DFT results

Nb$_{6}$Pd$_{7}$ in R$\bar{3}$m by vdW-DF2 (remark: doubtful: it includes the strain energy of another functional's geometry) => enthalpy of formation -0.01 eV atom⁻¹
TaW$_{5}$ in C2/m by r²SCAN => Debye temperature derived from elastic moduli 362.9 K
ordered In$_{0.6}$Al$_{0.4}$As$_{0.2}$Sb$_{0.8}$ in C2 by LDA (remark: doubtful: the gap is so narrow that the bands may be crossed or inverted) => calculated E$_{gap}$ 0.07 eV
CuTa$_{2}$W$_{5}$ in Pm by HSE03 => calculated E$_{gap}$ 0.00 eV
AlB2N3 in P63/m by r2SCAN+rVV10 => hole effective mass (harmonic mean over directions) 1.243 m_e
K$_{2}$BaTa$_{2}$O$_{7}$ in I4/mmm, at the lattice parameters of K$_{2}$SrTa$_{2}$O$_{7}$ by HLE17 => hole effective mass (harmonic mean over directions) 1.993 m_e
K$_{2}$SrMnV$_{2}$O$_{8}$ in P$\bar{3}$m1 by PBEsol => maximum local spin moment 3.964 μB
Cd$_{6}$SnSSe$_{6}$ in R3m by PBEsol => enthalpy of formation -0.49 eV atom⁻¹
SiO$_{2}$ in Cc, (001) biaxial strain, ε = +0.75% by SCAN+rVV10 => calculated minimum direct band gap 6.040 eV [expt.: unstrained SiO2 (P42/mnm): optical gap 8.75 eV (single crystal, 290 K, optical absorption threshold)]
MoAgCl$_{6}$ in R$\bar{3}$, +2% strain applied along the [1$\bar{1}$00] axis by PBEsol => mean density of states in a window of roughly ±0.2 eV centred on E$_{F}$ 0.566 states/eV per atom, spin polarization near E$_{F}$ 97.17 %, maximum local spin moment 0.742 μB, energy relative to the unstrained structure 0.789 meV per atom, uniaxial normal stress (compression negative) 0.516 GPa
cubic Laves phase YCo2 in Fd-3m by HSE06 => mean density of states in a window of roughly ±0.2 eV centred on E$_{F}$ 0.372 states/eV per atom, spin polarization near E$_{F}$ -45.86 %, maximum local spin moment 1.470 μB
K$_{3}$TeF in Pm$\bar{3}$m by r²SCAN => calculated E$_{gap}$ 3.12 eV